delta-titanium dihydride was studied in DFT-PBEsol, where its electronic DOS in a window of about ±0.4 eV centered on the Fermi energy equals 0.468 states/eV per atom.
Sn2S3Se (Imm2) was studied in PW91, where its computed min. direct gap equals 0.681 eV.
Within DFT-PBEsol, vacancy-ordered double perovskite rubidium hexabromotellurate(IV) (Fm-3m, cubic) is found to have a computed energy band gap of 2.01 eV. When it is measured, the optical gap is 2.19 eV (optical).
Within PET-OMAD-S+D3(BJ) (machine-learned potential), a (0 1 0)-oriented surface of Cs<sub>2</sub>HfS<sub>3</sub> (P2<sub>1</sub>/m, monoclinic) (slab thickness = 7.7 Å) is found to have a specific surface energy of 0.45 J/m2.
A (1 0 0)-oriented surface of lead dibromide (P4<sub>2</sub>/mnm, tetragonal) (slab thickness = 17.6 Å) was studied in revTPSS, where its computed min. direct gap equals 2.996 eV. Experimentally, bulk PbBr2 (Pnma) has a band gap of 4.1 eV (8 K, two-photon excitation spectroscopy).
A (11-20)-oriented surface of MnN<sub>2</sub>V (R-3m, rhombohedral) (slab thickness = 5.8 Å) was studied in SevenNet-l3i5 (machine-learned potential), where its specific surface energy equals 1.34 J/m2.
Within DFT-r2SCAN, InN<sub>4</sub>Y<sub>3</sub> (Pm-3m, cubic) is found to have a maximum zone-centre vibrational frequency of the computational cell of 447.8 cm^-1 and an energy relative to the composition-weighted average of YN and InN in their Fm-3m forms of 27.35 meV per atom.
ordered In<sub>0.5</sub>Al<sub>1.5</sub>O<sub>3</sub> (Cm, monoclinic) was studied in DFT-PBEsol, where its formation energy from the elements equals -2.69 eV/atom.
The (11-20) surface of TaSiC2 (P63mc) (6.4 Å film) was studied in DFT-PBEsol, where its vacuum work function equals 4.02 eV.
Within DFT-PBEsol, CuSn<sub>4</sub> (Ccce, orthorhombic) is found to have an electronic DOS in a window of about ±0.2 eV centered on the Fermi energy of 0.428 states/eV per atom.
A (11-20)-oriented surface of w-boron nitride (slab thickness = 5.1 Å) was studied in revPBE, where its conduction band minimum below the vacuum level equals 2.46 eV. In experiments on BN (cubic, F-43m), the electron affinity is -0.3 eV.
Within DFT-HSE06, a (0 1 0)-oriented surface of scandium sesquiselenide (Pnma, orthorhombic) (slab thickness = 5.7 Å) is found to have a computed min. direct gap of 2.240 eV. When bulk Sc2Se3 (Fddd) is measured, the band gap is 2.13 eV.
Within PET-MAD-S 1.6 (machine-learned potential), GeN<sub>8</sub>PbSi<sub>4</sub> (Pm, monoclinic) is found to have a Voigt–Reuss–Hill shear modulus of 78.88 GPa, an E<sub>VRH</sub> of 206.8 GPa and a maximum zone-centre vibrational frequency of the computational cell of 1002 cm^-1.
Within DFT-PBE, a (1 0 0)-oriented surface of Al<sub>2</sub>GaNP<sub>2</sub> (I-4m2, tetragonal) (slab thickness = 5.5 Å) is found to have a specific surface energy of 0.93 J/m2.
Within DFT-PBE, a (11-20)-oriented surface of niobium subcarbide (P-3m1, trigonal) (slab thickness = 6.3 Å) is found to have a nearest-neighbor distance averaged over all atoms of 2.109 angstrom, a film thickness t from the outermost nuclear positions of 4.564 angstrom and a minimum nearest-neighbour distance of 2.069 angstrom.
Within MS2, a (11-20)-oriented surface of ordered Ge<sub>0.25</sub>Si<sub>0.75</sub> (R3m, rhombohedral) (H-capped slab of thickness 3.9 Å) is found to have an E<sub>vac</sub> − E<sub>VBM</sub> of 5.37 eV.